Simulation summary

TaTiMo2 (Cmmm); optB88-vdW (remark: doubtful: it includes the strain energy of another functional's geometry); formation energy: -0.09 eV/atom
ScCuSe₂ (scandium copper selenide) (No. 113), on the lattice of ScCuS2; DFT-PBEsol (remark: doubtful); static k value: 20.3
ordered K₁.₅Rb₀.₅GeAs₂ (No. 8), -1% uniaxial strain along [100]; DFT-PBEsol; frequency of the lowest Γ-point optical mode (negative values denote imaginary frequencies): 55.94 cm^-1
intermetallic TaWCo₄ (No. 65), on the lattice of TaWMo4; DFT-r2SCAN; calculated VBM–CBM gap: 0.00 eV
BaZn2GaSn (I4mm); DFT (LDA); average volume per atom: 22.0 Å3/atom
NaAg₄Cl₅ (sodium silver chloride) (No. 139), +1.5% uniaxial strain along [001]; PET-MAD-S 1.6+D3(BJ) (machine-learned potential) (remark: without LO-TO splitting); highest Γ-point phonon frequency: 207 cm^-1
ThTlInF₆ (thorium thallium indium fluoride) (No. 174), +3% biaxial strain in the (0001) plane; PET-OMat-S (machine-learned potential); frequency of the lowest Γ-point optical mode (negative values denote imaginary frequencies): -35.57 cm^-1
GdSiO (C2/m), -2% uniaxial strain along [11-20]; DFT-PBEsol; net spin moment: 0.00 Bohr magnetons per atom
intermetallic MgZrCu (No. 129); DFT-PBEsol; average volume per atom: 18.3 Å3/atom
ordered In₀.₄Ga₀.₄Al₀.₂As (No. 44); PET-OMAD-S (machine-learned potential) (remark: without LO-TO splitting); highest Γ-point phonon frequency: 338 cm^-1
ordered FrMnBr₀.₅Cl₂.₅ (No. 38), +2.4% uniaxial strain along [100], other dimensions held; DFT-PBEsol (remark: not the ground state; without LO-TO splitting); highest Γ-point phonon frequency: 263 cm^-1
ordered Mg₀.₄Hg₀.₆O (No. 139); DFT-r2SCAN; calculated density: 9.415 g/cm³; nearest-neighbor distance averaged over all atoms: 2.232 Å; unit cell dimension a: 3.290 Å; unit cell dimension c: 23.80 Å; average nearest-neighbor distance at the 6-coordinate Hg site: 2.393 Å
BaAgAuF₆ (barium silver gold fluoride) (No. 5), +4.5% shear strain between [001] and [010]; DFT-r2SCAN; nearest-neighbor distance averaged over all atoms: 2.092 Å; minimum distance from Ag to its nearest neighbors: 2.146 Å; maximum distance from Ag to its first-shell neighbors: 2.405 Å
ordered Ba₀.₅Sr₀.₅Pb₂Te₃ (No. 12); DFT-HSE06; highest phonon frequency at q = 0 for the cell used in the calculation: 142.2 cm^-1; E_mix (ref. SrPb₂Te₃ and BaPb₂Te₃, both Immm): -0.391 meV/atom
ordered Sc₀.₂₅Ga₀.₂₅Al₀.₅N (No. 65), +1% biaxial strain in the (100) plane; mBEEF; calculated direct band gap: 2.867 eV
Ca3Tl3SeS2Cl3 (Cm), -2% uniaxial strain along [100]; r²SCAN+rVV10; maximum distance from Se to its first-shell neighbors: 3.039 Å; mean transverse strain ε_trans: 0.596 %
Zr₃PtSe₈ (zirconium platinum selenide) (No. 164), at 3 GPa; r²SCAN+D3(BJ); calculated VBM–CBM gap: 0.00 eV
ordered Mo₀.₃₇₅W₀.₆₂₅ (No. 25); DFT-r2SCAN; ρ(300 K): 15.6 micro-ohm cm
intermetallic TiRuAl₂ (No. 216); QSGW; calculated VBM–CBM gap: 0.81 eV
intermetallic Au₂TiAl (No. 123); MS1; net spin moment: 0.27 Bohr magnetons per atom
WC-type niobium nitride; DFT-PBEsol; B0: 339 GPa [observed: NbN (hexagonal epsilon-NbN, P63/mmc): bulk modulus 373.3 GPa (ceramic, 300 K, ultrasonic interferometry)]
GaSCl (No. 160); HSE06+D3(BJ); calculated VBM–CBM gap: 3.97 eV
Cs3K2AuSb2 (R-3m), +2.4% biaxial strain in the (0001) plane, other dimensions held; RS-DDH; calculated VBM–CBM gap: 1.65 eV
Cd5NiO6 (C2/m); DFT-r2SCAN; calculated density: 8.024 g/cm³; nearest-neighbor distance averaged over all atoms: 2.222 Å; unit cell dimension a: 5.673 Å; length of lattice vector b: 9.813 Å; unit cell dimension c: 5.658 Å; interaxial angle β in the conventional cell: 109.6 degrees